- germanium (Ge) in Ia-3, No. 206: PBE D(E) averaged from about 0.2 eV below to about 0.2 eV above EF 0.202 states/eV per atom
- FeNi in Pm-3m, No. 221: PBE D(E) averaged from about 0.2 eV below to about 0.2 eV above EF 1.586 states/eV per atom, spin polarisation in the vicinity of the Fermi level -80.83 %, largest local spin magnetic moment μ_spin 2.784 Bohr magnetons, energy per atom referenced to the CuPt-type structure 75.97 meV/atom [measured: FeNi (alloy, Fm-3m): ordered moment 2.6 μB (for Fe, neutron diffuse scattering)]
- TaWS3Se in P3m1, No. 156: r²SCAN D(E) averaged from about 0.2 eV below to about 0.2 eV above EF 0.405 states/eV per atom
- bcc iron in Im-3m, No. 229: r²SCAN+rVV10 D(E) averaged from about 0.2 eV below to about 0.2 eV above EF 0.723 states/eV per atom, mean Fermi velocity ⟨vF⟩ 4.518 10⁵ m/s, spin polarisation in the vicinity of the Fermi level -65.96 %, Hill-averaged shear modulus GH 71.13 GPa, Young's modulus E in the Hill approximation 188.2 GPa, stiffness matrix element C11 229.8 GPa [measured: shear modulus 83 GPa (298 K), Young's modulus 206 GPa (commercially pure), C11 234 GPa (single crystal, 300 K)]
- Sr2NbTiO6 in P4/mmm, No. 123, -1.5% biaxial strain in the (001) plane: r²SCAN D(E) averaged from about 0.2 eV below to about 0.2 eV above EF 0.187 states/eV per atom
- KLaHfNbO6 in F-43m, at 4.5 GPa: PBE D(E) averaged from about 0.2 eV below to about 0.2 eV above EF 0.258 states/eV per atom
- hcp tin in P6_3/mmc, No. 194: PBEsol D(E) averaged from about 0.2 eV below to about 0.2 eV above EF 0.508 states/eV per atom, mean Fermi velocity ⟨vF⟩ 12.50 10⁵ m/s, total energy with respect to the diamond structure 5.87 meV/atom
- La2Au4AgPb in R-3m, No. 166, -2% biaxial strain in the (10-10) plane: PBE D(E) averaged from about 0.2 eV below to about 0.2 eV above EF 0.434 states/eV per atom, strain energy Es 3.079 meV/atom, average of the two in-plane principal stresses (tension taken as positive) -1.031 GPa
- AlB2-type HfB2 in P6/mmm: PBE D(E) averaged from about 0.2 eV below to about 0.2 eV above EF 0.094 states/eV per atom
- TaZr2C3 in I4/mmm, No. 139, on the lattice of TaZr2N3: PBEsol D(E) averaged from about 0.2 eV below to about 0.2 eV above EF 0.233 states/eV per atom
- LuAuGe in P6_3mc, No. 186, -0.5% uniaxial strain along [0001]: PBEsol (remark: doubtful) D(E) averaged from about 0.2 eV below to about 0.2 eV above EF 0.155 states/eV per atom
- V2N in I41/amd, on the lattice of Mo2N: PW91 D(E) averaged from about 0.2 eV below to about 0.2 eV above EF 1.050 states/eV per atom
- WReO6 in P4/mmm, No. 123: r²SCAN D(E) averaged from about 0.2 eV below to about 0.2 eV above EF 0.168 states/eV per atom
- Pt3Ge in Pm-3m, No. 221, on the lattice of Pt3Sn: WC D(E) averaged from about 0.2 eV below to about 0.2 eV above EF 0.430 states/eV per atom, mean Fermi velocity ⟨vF⟩ 2.909 10⁵ m/s
- TaVN2 in P-6m2, -1.2% biaxial strain in the (10-10) plane: SCAN (remark: doubtful) D(E) averaged from about 0.2 eV below to about 0.2 eV above EF 0.069 states/eV per atom
- W3GeSi5 in Fmm2, No. 42, at 16 GPa: r²SCAN (remark: doubtful: the average over energy may be far from the value at the Fermi level itself, and can even change the other way) D(E) averaged from about 0.2 eV below to about 0.2 eV above EF 0.067 states/eV per atom
- C15 RbBi2, +2% biaxial strain in the (001) plane, other dimensions held: revTPSS (remark: doubtful: the k-mesh, or the interpolation on it, may be too coarse) D(E) averaged from about 0.2 eV below to about 0.2 eV above EF 0.661 states/eV per atom
- FeI2 in P-3m1: rev-vdW-DF2 D(E) averaged from about 0.2 eV below to about 0.2 eV above EF 1.105 states/eV per atom, mean Fermi velocity ⟨vF⟩ 1.005 10⁵ m/s, spin polarisation in the vicinity of the Fermi level -96.90 %, largest local spin magnetic moment μ_spin 3.360 Bohr magnetons [measured: ordered moment 3.7 μB (CdI2 type, for Fe)]
- ZnCu2 in I4/mmm, No. 139: vdW-DF-C09 (remark: doubtful: it relaxed to a cell whose proportions differ from the given one's by over 8%) D(E) averaged from about 0.2 eV below to about 0.2 eV above EF 0.281 states/eV per atom, mean Fermi velocity ⟨vF⟩ 11.02 10⁵ m/s
- IrNiGeSi in Pmc2_1, No. 26, +3.6% uniaxial strain along [001]: MS2 D(E) averaged from about 0.2 eV below to about 0.2 eV above EF 0.374 states/eV per atom
- InGaAsSb in R3m, No. 160: PBE D(E) averaged from about 0.2 eV below to about 0.2 eV above EF 0.116 states/eV per atom
- Ti2CSn MAX phase in P6_3/mmc, No. 194: r²SCAN D(E) averaged from about 0.2 eV below to about 0.2 eV above EF 0.430 states/eV per atom
- TiHfCN in P4/mmm: PBE D(E) averaged from about 0.2 eV below to about 0.2 eV above EF 0.311 states/eV per atom, mean Fermi velocity ⟨vF⟩ 6.363 10⁵ m/s, Hill-averaged shear modulus GH 197.8 GPa, Young's modulus E in the Hill approximation 472.3 GPa, stiffness matrix element C11 491.8 GPa, stiffness matrix element C12 134.8 GPa
- ordered Hf1.5Ti1.5N2 in R32, No. 155, at 4 GPa: revTPSS D(E) averaged from about 0.2 eV below to about 0.2 eV above EF 0.398 states/eV per atom